DFT results

Task: estimate the PBEsol result for Au4SrBa (Immm).
Answer: formation energy -0.67 eV per atom

Task: estimate the PBEsol result for GaInAu3Sb (P2_1/m).
Answer: formation energy -0.17 eV per atom

Task: estimate the HSE06 result for PdV4 (Fmmm) (remark: doubtful: it includes the strain energy of another functional's geometry).
Answer: formation energy -0.13 eV per atom

Task: estimate the LDA result for Ga7Te10 (R32) (remark: doubtful: it includes the strain energy of another functional's geometry).
Answer: formation energy -0.26 eV per atom
As measured, it has a formation enthalpy of -958 kJ/mol (relying on a tabulated enthalpy of Ga₂Te₃, at 298 K, by the electromotive force method).

Task: estimate the r2SCAN result for TiInF5 (Imm2) (remark: doubtful: it includes the strain energy of another functional's geometry).
Answer: formation energy -3.13 eV per atom

Q: What does HSE06 give for Sn2VMnSe8 (P-1) (remark: not the ground state; doubtful: it includes the strain energy of another functional's geometry)?
A: The formation energy is -0.49 eV per atom.

Task: estimate the MACE-MPA-0 (machine-learned potential) result for Sr3Al2SnO9 (P-3m1).
Answer: formation energy -2.62 eV per atom

Q: What does MACE-MPA-0 (machine-learned potential) give for Al6Ti4ZrHf3 (Imm2)?
A: The formation energy is -0.33 eV per atom.

Q: What does PET-OMat-S (machine-learned potential) give for La2CeIn2 (Immm) (remark: doubtful: it relaxed to a cell whose proportions differ from the given one's by over 8%)?
A: The formation energy is -0.34 eV per atom.

Q: What does HSE06 give for AlCuPt2 (I4/mmm) (remark: doubtful: it includes the strain energy of another functional's geometry)?
A: The formation energy is -0.86 eV per atom.

Q: What does PBEsol give for Nb3WNi4Ge4 (Pm)?
A: The formation energy is -0.46 eV per atom.

Task: estimate the HSE06 result for NiCo8Pd2 (C2/m) (remark: doubtful: the cell isn't fully relaxed).
Answer: formation energy -0.19 eV per atom

Task: estimate the HSE06 result for GaNbTa2N (Cmc2_1).
Answer: formation energy -0.76 eV per atom

Q: What does HSE06 give for HfTi2C2N (P3m1) (remark: doubtful: it includes the strain energy of another functional's geometry)?
A: The formation energy is -1.31 eV per atom.

Task: estimate the r2SCAN result for TiCo8 (I4/mmm) (remark: doubtful).
Answer: formation energy -0.08 eV per atom

Task: estimate the PET-OMat-S (machine-learned potential) result for HfIrCoAl (F-43m).
Answer: formation energy -0.79 eV per atom

Q: What does MACE-MPA-0 (machine-learned potential) give for Zr2Ge (I4/mcm)?
A: The formation energy is -0.74 eV per atom.

Task: estimate the r2SCAN result for PbSnAgYS4 (P2/m).
Answer: formation energy -1.00 eV per atom

Q: What does SOGGA11 give for AlAuAg7GeSb (Cm)?
A: The formation energy is -0.02 eV per atom.

Task: estimate the optB86b-vdW result for PdNbTi2 (P4/mmm) (remark: doubtful: it includes the strain energy of another functional's geometry).
Answer: formation energy -0.34 eV per atom

Q: What does r2SCAN+rVV10 give for NiNbB2 (Pnma)?
A: The formation energy is -0.69 eV per atom.

Task: estimate the LAK result for WYAs3 (P2_1/m) (remark: doubtful: it includes the strain energy of another functional's geometry).
Answer: formation energy -0.22 eV per atom

Q: What does HSE06 give for SnInCuSe4 (I-4)?
A: The formation energy is -0.51 eV per atom.

Q: What does GAM give for Ga4In6AsP5Sb4 (C2)?
A: The formation energy is -0.07 eV per atom.